Simulation summary

gamma-copper iodide (F-43m) / r2SCAN+D3 / cell volume per atom: 26.7 Å^3/atom [lab value: volume 29.08 Å³/atom (diffraction)]
rock-salt calcium sulfide (Fm-3m) / revPBE+D3 / static dielectric constant ε0: 11.0 [lab value: static permittivity 9.3]
BaTe4O9 (C2/c) / B3LYP / enthalpy of formation: -1.36 eV/atom
fluorite calcium fluoride / OFR2 / compressional wave velocity vp: 6.76 km s⁻¹ / shear sound velocity: 3.67 km s⁻¹ / Debye characteristic temperature: 513 K [lab value: longitudinal speed of sound 6.696 km/s (273.1 K, Hill average of single-crystal constants), transverse speed of sound 3.62 km/s (fluorite), Debye temperature 479 K (fluorite, calorimetric)]